DFT results

Ag4Ge2S4TeSe in Cm
functional: PET-OMat-S (machine-learned potential)
volume: 25.0 Å³/atom

Hf4ZrCo5 in P4/mmm
functional: MACE-MPA-0 (machine-learned potential)
volume: 15.7 Å³/atom

orthorhombic MgCaSe2 in Amm2
functional: MS1
volume: 28.7 Å³/atom

tetragonal CrPbO4 in I4_1/a
functional: r²SCAN
volume: 14.0 Å³/atom
expt.: CrPbO4 (P21/c): volume 14.62 Å³/atom (diffraction)

irarsite (IrAsS) in P2_13
functional: r²SCAN
volume: 16.4 Å³/atom

cubic Pt4LuY3Li4Ge4 in P-43m
functional: r²SCAN
remark: doubtful: the cell isn't fully relaxed
volume: 17.0 Å³/atom

Ba3In2BiSb3 in Cm
functional: MACE-MPA-0 (machine-learned potential)
volume: 37.7 Å³/atom

Al3GaP2Sb2 in Pm
functional: PBEsol
volume: 24.4 Å³/atom

orthorhombic Zr4N4At3I in Fmm2
functional: r2SCAN+D3(BJ)
volume: 25.1 Å³/atom

Sc4Ir3Ag in R-3m
functional: PET-OMat-S (machine-learned potential)
volume: 17.6 Å³/atom

NiTeO4 in Imma
functional: HSE06
remark: not the ground state
volume: 13.1 Å³/atom

tetragonal Co2TbB2 in I4/mmm
functional: PET-OMat-S (machine-learned potential)
remark: not the ground state
volume: 12.0 Å³/atom

monoclinic In9Al3P2Sb10 in Cm
functional: PBEsol
volume: 31.5 Å³/atom

triclinic InCdLiTe2Se in P1
functional: HSE06
volume: 31.5 Å³/atom

scheelite ReRbO4
functional: r²SCAN
volume: 18.8 Å³/atom

YNi3AlTl in Imma
functional: PBEsol
volume: 15.9 Å³/atom

hexagonal Mo6ZrP4 in P-6m2
functional: PBEsol
volume: 14.6 Å³/atom

orthorhombic Ni2PdB in Cmcm
functional: HSE12+SOC
remark: doubtful: it relaxed to a cell whose proportions differ from the given one's by over 8%
volume: 10.2 Å³/atom

tetragonal Y2NBi in P4/nmm
functional: MACE-MPA-0 (machine-learned potential)
volume: 23.3 Å³/atom

Zr2TaNb3N2 in Imma
functional: r²SCAN
volume: 15.4 Å³/atom

orthorhombic Ir2Ti in Cmmm
functional: TM
volume: 14.4 Å³/atom

orthorhombic Pt2NiCo2 in Amm2
functional: r²SCAN
volume: 12.8 Å³/atom

trigonal Pd2LaBaSb2 in P-3m1
functional: r²SCAN
volume: 27.9 Å³/atom

monoclinic Zn3Hg2Se3Te2 in Cm
functional: Stillinger-Weber (force field)
volume: 26.9 Å³/atom

In4AlGaP2Bi4 in C222
functional: SevenNet-l3i5 (machine-learned potential)
volume: 33.3 Å³/atom

Ti2AlC MAX phase in P63/mmc
functional: PBEsol
volume: 13.6 Å³/atom

trigonal HgSnS2 in P-3m1
functional: r2SCAN+D3(BJ)-ATM
volume: 25.8 Å³/atom

tetragonal GaAg2SrSi in I4mm
functional: PBEsol
volume: 20.3 Å³/atom

monoclinic Co4Hf6SiGe5 in Cm
functional: PBEsol
volume: 15.4 Å³/atom

cubic GaNaK2H6 in Fm-3m
functional: HSE06
volume: 13.3 Å³/atom

Hf2FePtSb2 in I-42d
functional: PET-OMat-S (machine-learned potential)
volume: 20.1 Å³/atom

monoclinic Rb2Cs2TeSSe4 in Cm
functional: MACE-MPA-0 (machine-learned potential)
volume: 39.7 Å³/atom